Calculated properties

Li4SiGe3O10 (P1) was studied in WC (remark: doubtful: it includes the strain energy of another functional's geometry), where its formation energy per atom equals -1.97 eV atom⁻¹.

Measurements on BN (hexagonal (h-BN), P63/mmc) find a smallest direct gap of 6.45 eV (film, doped, 300 K, photocurrent excitation spectroscopy). a wurtzite BN(11-20) slab (5.1 Å thick layer) was studied in HSE06@PBE, where its calculated direct gap Eg,dir equals 5.434 eV.

Mg substituting for Ga (next to 1 As and 3 Sb) in Ga2AlAs2Sb (P3m1) (1 in 8) was studied in PBEsol, where its calculated electronic gap between occupied and empty levels equals 0.000 eV.

Within PBEsol, La3PTe2 (I4/mmm) is found to have a lattice parameter along the a axis of 4.415 Å, a c-axis length of 18.86 Å, a mass per unit volume of 6.348 g/cm3, a mean nearest-neighbor separation of 2.998 Å and a closest atom–atom distance of 2.858 Å.

Within HSE06@PBE, W4S5Se3 (P3m1) is found to have a calculated width of the largest electronic gap close to EF of 1.196 eV and a calculated electronic gap between occupied and empty levels of 1.196 eV.

Within PBEsol, TaP (I41md) is found to have a cell volume per atom of 15.5 Å³ per atom.

Within PBE, a NbTaC2(11-20) slab (P-6m2) (6.2 Å thick layer) is found to have an E_surf of 3.28 J/m^2.

MoTiHf2C4 (C2/m) was studied in PET-OMat-S (machine-learned potential), where its GH equals 180.4 GPa, its aggregate Young's modulus Y (VRH) equals 439.8 GPa, its isotropic Poisson ratio (VRH) equals 0.219, its vL (polycrystal) equals 7.056 km s⁻¹, its vt (polycrystal) equals 4.232 km s⁻¹ and its ΘD (elastic) equals 620.9 K.

Within LDA, a neutral S-on-W antisite defect in WTaSSe3 (P3m1) (24 atoms per supercell) is found to have an electronic density of states near the Fermi level (within about 0.4 eV) of 0.553 states/eV per atom.

Si2GeN4 (P21/m) was studied in PET-OMat-S (machine-learned potential), where its ΔH_mix relative to Si3N4 (P63/m) and Ge3N4 (P63/m) equals 8.018 meV atom⁻¹.

BaC2N2S2 (C2/c) was studied in PET-OMat-S (machine-learned potential), where its formation energy per atom equals -0.56 eV atom⁻¹.

The (100) surface of Ga2AlSb3 (Imm2) (6.5 Å film) was studied in HSE06, where its valence band maximum below the vacuum level equals 4.96 eV.